DFT results

We ran MEAM (force field) on orthorhombic MnFe₂Co [Pmmm, #47] (-2.25% uniaxial strain along [100]) and found that its atomic volume is 12 Å³ per atom. We ran r2SCAN meta-GGA on hexagonal SnGe [P6₃/mmc, #194] (remark: without LO-TO splitting) and found that its highest phonon wavenumber at q = 0 (without LO–TO splitting) is 138 1/cm. When Nb4CN2 [I4/mmm] is calculated with LAK, the average DOS within approximately ±0.2 eV of the Fermi level is 0.429 states/eV per atom. We ran WC on trigonal Zn₆S₅Se [P3m1, #156] and found that its atomic volume is 20 Å³ per atom. When trigonal In₃BN₄ [P3m1, #156] is calculated with DFT-LDA, the atomic volume is 13 Å³ per atom. When beta-MoSi2 [P6222] is calculated with BLYP, the heat of formation is -0.1 eV per atom. As measured, MoSi2 (I4/mmm) has a formation enthalpy of -132 kJ/mol (298 K, Knudsen effusion). We ran r2SCAN meta-GGA on orthorhombic indium(I) iodide [Cmcm, #63] (at 6 GPa) and found that its atomic volume is 31 Å³ per atom. When InI (Cmcm) at ambient pressure is measured, the volume is 37.20 Å³/atom (diffraction). We ran optB86b-vdW on tetragonal YScBN₃ [I4mm, #107] (remark: doubtful: it includes the strain energy of another functional's geometry) and found that its heat of formation is -0.9 eV per atom. When RhCo [Fd-3m] is calculated with RPBE, the computed electronic band gap is 0.0 eV. We ran PET-OMat-S (machine-learned potential) on orthorhombic Re₃B [Cmcm, #63] (-1% uniaxial strain along [100]) and found that its E_strained − E_unstrained is 1.335 meV atom⁻¹ and its tension-positive uniaxial stress is -3.431 GPa. We ran r2SCAN meta-GGA on hexagonal perovskite barium vanadium sulfide and found that its average DOS within approximately ±0.2 eV of the Fermi level is 0.423 states/eV per atom, its spin polarisation near the Fermi level is 92.22 % and its maximum atom-resolved spin moment is 1.127 Bohr magnetons. When In3Ga2AlSb6 [Cm] (-1.5% biaxial strain in the (001) plane) is calculated with GGA-PBEsol, the E_strained − E_unstrained is 4.602 meV atom⁻¹ and the mean in-plane normal stress in the tension-positive convention is -1.563 GPa.